Simulation summary

| crystal | space group | system | functional | volume [Å³ per atom] | experimental value |
|---|---|---|---|---|---|
| BiInS₂ | P2/c, no. 13 | - | PET-OMat-S (machine-learned potential) | 26.4 | - |
| Ba₂LuO₆W | C2/m, no. 12 | - | HSE | 14.4 | - |
| PdF4 | Fdd2 | +2.4% biaxial strain in the (001) plane | optB88-vdW | 12.9 | unstrained PdF4 (Fdd2): volume 12.57 Å³/atom (diffraction) |
| CaMg₃O₂S₂ | C2, no. 5 | - | SevenNet-l3i5+D3(BJ) (machine-learned potential) | 16.2 | - |
| CaLa2Ga3 | P4/mmm | - | GGA-PBEsol | 24.9 | - |
| BaHfO₆PtSr | Cm, no. 8 | - | r²SCAN | 13.4 | - |
| PtSr₂Zn | R3m, no. 160 | - | r²SCAN | 33.2 | - |
| ZnCdSn2O6 | R3 | - | GGA-PBEsol | 11.9 | - |